AlF3 (space group Pm-3m), started as R32 / PBE (remark: without LO-TO splitting) / maximum zone-center phonon frequency (no LO-TO splitting): 627 1/cm
SnSi3O8 (space group C2/m), -2% biaxial strain in the (010) plane / r²SCAN / directionally averaged hole effective mass (harmonic mean): 1.286 m_0 / elastic strain energy: 12.04 meV atom⁻¹ / ⟨σ_∥⟩ (tension positive): -10.93 GPa
tetragonal perovskite SrNbO3 (space group No. 140), P = 5 GPa / PET-OMat-S (machine-learned potential) / enthalpy difference with respect to the Pm-3m structure: -10.24 meV atom⁻¹
chromium metal (Cr) (space group No. 229), P = 6 GPa / LDA / volume: 10.7 Å^3/atom; vs experiment: Cr (Im-3m) at ambient pressure: volume 11.99 Å³/atom (diffraction)
CdIn2GeO6 (space group No. 187), P = 2.5 GPa / PBEsol / volume: 12.7 Å^3/atom
Ga4Sb3As (space group No. 215) / PBEsol / a-axis lattice constant: 6.004 Å / crystallographic density D_x: 5.518 g cm⁻³ / mean nearest-neighbour (NN) spacing: 2.554 Å
copper(II) oxide (CuO) (space group No. 131), -1% [110] uniaxial strain / PBE / wavenumber of the lowest-lying optical phonon at the Brillouin zone centre (negative if imaginary): 172.1 1/cm
TiGeSi2O8 (space group P3m1) / revTPSS / directionally averaged hole effective mass (harmonic mean): 1.886 m_0
zirconium(IV) sulfide (ZrS2), atomically thin sheet, lattice fixed to that of SnS2 / PBE / electron affinity (EA): 5.26 eV
tetragonal silicon(IV) sulfide, +0.75% isotropic strain within the (001) plane / PET-OMat-S (machine-learned potential) (remark: without LO-TO splitting) / maximum zone-center phonon frequency (no LO-TO splitting): 527 1/cm; vs experiment: unstrained SiS2 (bulk chain structure of edge-sharing tetrahedra, Ibam): highest zone-centre phonon 630 cm⁻¹ (Raman)
MgZnCl4 (space group No. 115), -2% [110] uniaxial strain / rev-vdW-DF2 / calculated energy band gap: 3.98 eV
InMnVO6 (space group No. 102) / PBE+U / largest on-site spin moment: 3.100 μ_B
Co5PtNi4 (space group P3m1) / EAM (force field) (remark: without LO-TO splitting) / maximum zone-center phonon frequency (no LO-TO splitting): 314 1/cm
2H-copper(I) gallium oxide, -1% isotropic strain within the (0001) plane / PET-MAD-S 1.6 (machine-learned potential) / volume: 10.7 Å^3/atom; vs experiment: unstrained CuGaO2 (R-3m): volume 11.32 Å³/atom (diffraction)
AlGaO3 (space group No. 161) / MACE-MPA-0+D3(BJ) (machine-learned potential) / volume: 9.1 Å^3/atom
platinum (Pt), +2.4% isotropic strain within the (111) plane / LDA / a-axis lattice constant: 3.930 Å / crystallographic density D_x: 21.38 g cm⁻³ / mean nearest-neighbour (NN) spacing: 2.732 Å / smallest first-neighbour distance of platinum: 2.732 Å / maximum first-shell Pt–neighbour separation r_max: 2.825 Å / ε_⊥ (normal to the (111) plane): -2.699 %; vs experiment: unstrained Pt (cubic, Fm-3m): density 21450 kg/m³ (293 K); unstrained Pt (fcc, Fm-3m): a = 3.93 Å (300 K)
FeSi-type RuGe, -1.5% isotropic strain within the (001) plane / PBEsol / crystallographic density D_x: 10.36 g cm⁻³ / mean nearest-neighbour (NN) spacing: 2.446 Å / smallest first-neighbour distance of germanium: 2.446 Å / maximum first-shell Ge–neighbour separation r_max: 3.020 Å / ε_⊥ (normal to the (001) plane): 1.876 %
ScAlGa2N4 (space group R3m), +0.8% biaxial strain in the (0001) plane / vdW-DF / volume: 10.4 Å^3/atom
RuIrO4 (space group No. 113), +3% isotropic strain within the (110) plane / r²SCAN / D(E) averaged from about 0.4 eV below to about 0.4 eV above E_F: 0.482 states/eV per atom / ⟨σ_∥⟩ (tension positive): 18.62 GPa
TaV3C4 (space group No. 187) / MACE-MPA-0 (machine-learned potential) / formation energy: -0.31 eV/atom
ScInN2 (space group No. 12) / PBE / formation energy: -0.75 eV/atom
trizinc diarsenide (Zn3As2) (space group No. 206), -1% isotropic strain within the (001) plane / PBE / elastic strain energy: 1.203 meV atom⁻¹ / ⟨σ_∥⟩ (tension positive): -0.831 GPa
LaYH6O6 (space group No. 174) / HSE06 / calculated energy band gap: 5.60 eV
ScZnInO4 (space group No. 160), +2.25% isotropic strain within the (11-20) plane / MACE-MPA-0 (machine-learned potential) / elastic strain energy: 8.092 meV atom⁻¹ / ⟨σ_∥⟩ (tension positive): 4.404 GPa
rock-salt zinc(II) sulfide (space group No. 225) / PBE / bulk modulus: 87 GPa; vs experiment: bulk modulus 85 GPa (high-pressure phase, extrapolated to zero pressure, diamond-anvil powder XRD)
cupric sulfide (CuS) (space group No. 186) / MACE-MPA-0 (machine-learned potential) (remark: doubtful: it includes the strain energy of another functional's geometry) / E − E(P63/mmc): 41.17 meV atom⁻¹
CrMoO6 (space group P4mm) / PET-OMat-S (machine-learned potential) / volume: 14.6 Å^3/atom
MoAsBr (space group No. 187) / rSCAN (remark: doubtful: it includes the strain energy of another functional's geometry) / formation energy: -0.02 eV/atom
MgZnO2 (space group No. 123), -1.6% [110] uniaxial strain / PBEsol / volume: 9.5 Å^3/atom
TaNbO5 (space group Pmc21), -2.25% biaxial strain in the (001) plane / PBE0@PBE / calculated direct band gap: 5.416 eV
Li2Zn (space group No. 191) / PBE (remark: doubtful) / ⟨v_F⟩: 6.898 10⁵ m/s
elemental bismuth-IV / PBE / a-axis lattice constant: 11.56 Å / unit cell dimension b: 6.803 Å / c: 6.633 Å / crystallographic density D_x: 10.64 g cm⁻³ / mean nearest-neighbour (NN) spacing: 3.323 Å / smallest first-neighbour distance of bismuth: 3.297 Å; vs experiment: Bi (A7, R-3m): density 9.8 g/cm³ (293 K); Bi (Cmce): a = 4.53, c = 4.87 Å (film, 1 layer, 295 K, STM, on the paper's own axes)